First-principles data

We ran HISS on Gd2B3C2 (space group Cmmm) and found that its magnetic moment is 2.06 μB/atom.

We ran LDA on half-Heusler TmPtSb and found that its magnetic moment is 0.52 μB/atom.

We ran PBEsol on Cr6CuPt (space group P-4m2, #115) (2 + 2 superlattice) and found that its magnetic moment is 0.06 μB/atom.

We ran r2SCAN on Fe3Co3Pt2 (space group Pmm2, #25) (1 + 1 superlattice) and found that its magnetic moment is 1.83 μB/atom.

We ran MS2 on IrCoGe (space group P4/nmm, #129) (remark: doubtful: the cells may be in different spin or electronic states, so their differences needn't come from the stated change) and found that its magnetic moment is 0.62 μB/atom.

When Rh3Fe (space group P63/mmc) is calculated with PBEsol, the magnetic moment is 0.80 μB/atom.

We ran r2SCAN on Ti2Nb2MoCo3 (space group P4/mmm) (4 + 4 superlattice) and found that its magnetic moment is 0.44 μB/atom.

When Sc3Ru2Fe (space group P4/mmm, #123) is calculated with HSE06, the magnetic moment is 0.39 μB/atom.

We ran HSE06 on Co4Fe2AlGa (space group P4/mmm) (1 + 1 superlattice) and found that its magnetic moment is 1.30 μB/atom.

We ran r2SCAN on FeCo2Ir2ZnGa2 (space group P4/mmm, #123) (2 + 2 superlattice) and found that its magnetic moment is 0.67 μB/atom.

We ran r2SCAN on CoIrPt2Cu2 (space group C2/m, #12) (1 + 1 superlattice) and found that its magnetic moment is 0.47 μB/atom.

We ran HSE06 on Fe3Si (space group Pm-3n) and found that its magnetic moment is 2.09 μB/atom. Experiment gives Fe3Si (Fm-3m) a saturation moment per atom of 1.2 μB (saturation magnetization).

When RuPtCoNi2Al3 (space group R3m, #160) (1 + 1 superlattice) is calculated with PBEsol, the magnetic moment is 0.22 μB/atom.

When FeNiZn4Cd2 (space group P4/mmm) is calculated with SOGGA, the magnetic moment is 0.28 μB/atom.

When MnCo3Ga2 (space group Cmmm, #65) is calculated with LDA, the magnetic moment is 0.70 μB/atom.

When PuRh3B2 (space group P6/mmm, #191) is calculated with r2SCAN, the magnetic moment is 0.92 μB/atom.